r²SCAN predicts that rhombohedral manganese zinc telluride (MnZn₃Te₄) (R3m) (magnetic ordering: UUD) has a theoretical E_gap of 1.6 eV. GGA-PBEsol gives monoclinic lanthanum zinc iridium oxide (La₂ZnIrO₆) (P2₁/c) a theoretical E_gap of 0.0 eV. PBEsol0 predicts that Ga4TeSe3 (Cm) (+2.4% uniaxial strain along [010]) has a theoretical E_gap of 1.9 eV. evGW0@r2SCAN gives rhombohedral GaBPAs (R3m) (-1.2% (0001) biaxial strain) a theoretical E_gap of 1.4 eV. revM11 predicts that C8O4Se2 (Pnnm) (at 2 GPa) has a theoretical E_gap of 7.0 eV. HSE gives monoclinic sodium lanthanum thallium selenide (NaLa₂TlSe₄) (P2/m) a theoretical E_gap of 2.1 eV. r²SCAN predicts that triclinic C₃H₅NTe₂ (P1̄) (pressure: 4 GPa) has a theoretical E_gap of 1.4 eV. GW (G₀W₀@r2SCAN) gives monoclinic C₂H₁₂B₂N₂ (P2₁/c) a theoretical E_gap of 9.2 eV. GGA-PBEsol gives monoclinic intermetallic Co₃NiAl₂ (Cm) (+1.6% (100) biaxial strain) a theoretical E_gap of 0.0 eV. HSE predicts that rhombohedral intermetallic Nb₄W₂RhCu (R3̄m) has a theoretical E_gap of 0.0 eV. r2SCAN+D3(BJ) predicts that trigonal ordered ZrS₀.₂Se₁.₈ (P3m1) (pressure: 1.5 GPa) has a theoretical E_gap of 0.4 eV. DFT-LDA predicts that trigonal Zr₃S₂Se₂Te₂ (P3̄m1) (+2% (0001) biaxial strain) has a theoretical E_gap of 0.0 eV. DFT-LDA gives Co2Ag2CuRu (C2/m) a theoretical E_gap of 0.0 eV. r2SCAN+SOC predicts that monoclinic Nb₂ReS₃Se₃ (Cm) has a theoretical E_gap of 0.0 eV. TASK gives orthorhombic Al₄ZrGeO₁₀ (Amm2) a theoretical E_gap of 5.7 eV. GGA-PBEsol gives orthorhombic B₄BiAsSb₂ (Amm2) a theoretical E_gap of 0.4 eV. r2SCAN+rVV10 gives orthorhombic CI₃F (Pnma) (pressure: 6 GPa) a theoretical E_gap of 1.7 eV. In the lab, unstrained Cs2PtCl6 (Fm-3m) shows an optical gap of 2.16 eV (powder). GW (G₀W₀@r2SCAN) gives vacancy-ordered double perovskite Cs2PtCl6 (Fm-3m) (+1.6% uniaxial strain along [110], other dimensions held) a theoretical E_gap of 4.6 eV. When unstrained HgSe (F-43m) is measured, the band gap is 0.0 eV (zero-gap material). DFT-LDA gives trigonal mercury selenide (HgSe) (P3₂21) ([11̄00] axis strained uniaxially by +0.8%) a theoretical E_gap of 1.2 eV. HSEsol gives NbWNi2Rh2 (Imm2) a theoretical E_gap of 0.0 eV. When unstrained CuAlS2 (chalcopyrite, I-42d) is measured, the band gap is 3.5 eV (direct). GLLB-SC gives chalcopyrite CuAlS2 (I-42d) (+1% biaxial strain in the (110) plane) a theoretical E_gap of 3.8 eV. PBE0@PBE predicts that monoclinic ordered Ga₀.₆₂₅Al₀.₃₇₅As (Cm) (pressure: 2 GPa) has a theoretical E_gap of 2.4 eV. HSE predicts that monoclinic C₂H₄N₂NiO₄ (P2₁/c) (remark: not the ground state) has a theoretical E_gap of 4.9 eV. GGA-PBEsol gives tetragonal calcium magnesium silver silicide (CaMg₂AgSi) (I4mm) (using the BaMg₂AgSi cell parameters) a theoretical E_gap of 0.0 eV. GGA-PBEsol gives Ga4Al3As7 (C2) (C2 order with 62% unlike pairs) a theoretical E_gap of 1.0 eV. r2SCANh gives ZnAl₂O₄ spinel (Fd3̄m) ((111) biaxial strain, ε∥ = +3.6%, ε⊥ = 0) a theoretical E_gap of 4.9 eV. HSE gives monoclinic zirconium platinum selenide (ZrPt₂Se₆) (C2/m) a theoretical E_gap of 1.0 eV. DD-r2SCANH predicts that trigonal TiSeO (P3₁) (using the GeSeO cell parameters) has a theoretical E_gap of 2.2 eV. GGA-PBEsol predicts that orthorhombic zinc germanide (Zn₃Ge) (Pmmn) (using the Cu₃Ge cell parameters) has a theoretical E_gap of 0.0 eV. GGA-PBEsol predicts that tetragonal cobalt platinum titanium silicide (Co₂PtTiSi₂) (P4̄m2) has a theoretical E_gap of 0.0 eV. N12 predicts that MgCd3Se3Te (Pmm2) (on the lattice of MgPb3Se3Te) (remark: doubtful: a control may not isolate what it is meant to, or may not be quite as described) has a theoretical E_gap of 0.0 eV. DD-RSH-CAM predicts that monoclinic Cs₂UO₂Cl₄ (C2/m) (+1.5% (001) biaxial strain) has a theoretical E_gap of 7.1 eV.